Computed values

Formula, Symmetry, Case, Method, Result, experimental value
HfZr2S6, P-31m, -, r2SCAN+rVV10, mass per unit volume 4.51 g/cc; E_compound − E_competing phases 0 meV atom⁻¹; cohesive energy E_c 5.91 eV atom⁻¹, -
Ta4GeC3(10-10), P6_3/mmc, -, DFT-PBEsol, work function φ 3.8 eV, -
SnV4O12, C2, -, DFT-r2SCAN, mass per unit volume 3.41 g/cc; E_compound − E_competing phases 33 meV atom⁻¹; cohesive energy E_c 5.60 eV atom⁻¹, -
Sc6Mg2B8F, P3m1, -, DFT-r2SCAN, V/N 13 Å3/atom, -
SrSc11Zr4N16, I4/mmm, -, DFT-r2SCAN, V/N 12 Å3/atom, -
Sr2HgBi, P4/mmm, -, r2SCAN+rVV10, average vacancy-set energy 1.05 eV, -
breithauptite (NiSb), P63/mmc, "(10-10) surface, no spin", DFT-PBEsol, work function φ 4.6 eV, -
HfRu2Ta3O12, Cmm2, -, DFT-r2SCAN, K_0 234 GPa, -
SrBiGe(OH)Se3, C2/m, -, r2SCAN+rVV10, V/N 23 Å3/atom, -
orthorhombic tungsten dioxide(011), -, -, DFT-r2SCAN, specific surface energy 1.8 J/m^2, -
HfZr2P, P42/n, -, DFT-r2SCAN, mass per unit volume 8.37 g/cc; E_compound − E_competing phases 20 meV atom⁻¹; cohesive energy E_c 6.18 eV atom⁻¹; total DOS at the Fermi energy 0.65 per eV per atom, -
BaCa2Sn3(010), Cmcm, -, DFT-r2SCAN, specific surface energy 0.3 J/m^2, -
AlP (aluminum phosphide), P6_3mc, -, DFT-HSE06, calculated band gap 2.6 eV, "AlP (F-43m): band gap = 2.5 eV (4 K, excitonic edge of the indirect gap)"
NaPd7CdTlB2(001), Pmma, slab: large, "BEEF-vdW, on RPBE's structures", E_ads(H) from BEEF-vdW 0.29 eV; ΔE_CO* (BEEF-vdW) -0.81 eV; ΔΔE_ads(H − CO) from DFT with BEEF-vdW 1.10 eV, -
V3(BO3)2, Pnnm, -, r2SCAN+U, K_0 148 GPa, -
SnB3O6, P2, -, DFT-r2SCAN, V/N 12 Å3/atom, -
Sr7Si21N32, Pm, -, DFT-r2SCAN, V/N 12 Å3/atom, -
Co3Cu6Ag2Au2Al6, I4/mmm, -, DFT-r2SCAN, mass per unit volume 8.87 g/cc; E_compound − E_competing phases 25 meV atom⁻¹; cohesive energy E_c 4.06 eV atom⁻¹; total DOS at the Fermi energy 0.24 per eV per atom, -
HfTcSi2(120), Pbam, -, DFT-r2SCAN, specific surface energy 2.1 J/m^2, -
KTi3Sn2Sb3, P6/mmm, (0001) surface, r2SCAN+rVV10, specific surface energy 0.2 J/m^2, -
Na2Si2O5 (sodium disilicate), I4cm, -, DFT-r2SCAN, V/N 16 Å3/atom, Na2Si2O5 (P21/c): volume = 12.80 Å³/atom (diffraction)
Ni2Zn3Sn, Fd-3m, -, DFT-HSE06, calculated band gap 0.0 eV, -
AgNb2Se4, Cmcm, -, DFT-r2SCAN, shear modulus of elasticity 20 GPa; elastic modulus (E) 54 GPa, -
In5Te6, C2/m, -, r2SCAN+rVV10, V/N 30 Å3/atom, -
ScZr7Al6, P-6m2, (10-13) surface, DFT-r2SCAN, specific surface energy 2.0 J/m^2, -
Er3RhB4, Pmmm, -, DFT-PBEsol, shear modulus of elasticity 98 GPa; elastic modulus (E) 242 GPa, -
Al2GeTe2, P-3m1, -, r2SCAN+rVV10, net spin moment 0.0 μB per atom, -
K2AgSbO4, P4/mmm, -, DFT-r2SCAN, V/N 16 Å3/atom, -
Li13Zn4N7, R-3m, -, DFT-r2SCAN, K_0 78 GPa, -
Cd4S3Cl2, I-4m2, -, r2SCAN+rVV10, V/N 26 Å3/atom, -
Gd6CmO12, R-3, -, DFT-r2SCAN, shear modulus of elasticity 63 GPa; elastic modulus (E) 164 GPa, -
GaVSiO5, Pnma, -, DFT-r2SCAN, calculated band gap 1.0 eV, -